Simulation summary

Q: What does hybrid DFT (HSE06) give for S substituting for Te (next to 2 Hf and 1 Te) in a sheet of HfTe5 (3.33% S) (remark: doubtful: the k-points may have missed a band edge, or a crossing of bands)?
A: The calculated gap between filled and empty levels is 0.158 eV.

Task: estimate the DFT (PBEsol) result for Pb incorporated on the Ga sublattice in ordered GaSb₀.₇₅P₀.₂₅ (space group P4̄3m) (on 1 of 16 sublattice sites).
Answer: density of states within about 0.4 eV of the Fermi level 0.129 states/eV per atom

Q: What does DFT (PBE) give for PtPdSi (space group Amm2)?
A: The volume is 14.7 Å³/atom.

Q: What does DFT (PBEsol) give for Rb₄PdPtC₄ (space group C2/m)?
A: The volume is 25.8 Å³/atom.

Task: estimate the rSCAN result for TaWN₂ (space group Pmm2).
Answer: density of states within about 0.4 eV of the Fermi level 0.371 states/eV per atom

Q: What does DFT (r2SCAN) give for a (010) slab of B27 TiSi (thickness t = 7.3 Å)?
A: The work function is 3.95 eV.

Task: estimate the DFT (r2SCAN) result for a (110) slab of cubic LuH₂ (thickness t = 8.8 Å) (remark: doubtful: it includes the strain energy of another functional's geometry).
Answer: surface energy 1.37 J/m2

Task: estimate the DFT (r2SCAN) result for MgAl₂ (space group P3̄m1) (remark: doubtful).
Answer: density of states within about 0.4 eV of the Fermi level 0.347 states/eV per atom

Q: What does r²SCAN+rVV10 give for a neutral Ge monovacancy in ordered TiSi₀.₅Ge₀.₅ (space group C2/m) (supercell of 28 atoms)?
A: The density of states within about 0.4 eV of the Fermi level is 0.648 states/eV per atom.

Q: What does DFT-LDA give for a (11-20) film of Sc2Al (about 7 Å thick, with Zr for the outermost Sc)?
A: The density of states within about 0.2 eV of the Fermi level is 1.506 states/eV per atom.

In experiments on FeSe2 (Pnnm), a = 4.783, b = 5.777, c = 3.579 Å (50 K, diffraction, on the paper's own axes).
Task: estimate the DFT (PBE) result for marcasite-type FeSe2 (space group Pnnm) (remark: doubtful).
Answer: lattice constant a 4.809 Å, lattice constant b 5.788 Å and lattice constant c 3.606 Å

Q: What does DFT (PBEsol) give for a (010) slab of Ga₂GeSiO₇ (space group Cm) (thickness t = 4.1 Å)?
A: The ionization energy is 6.41 eV.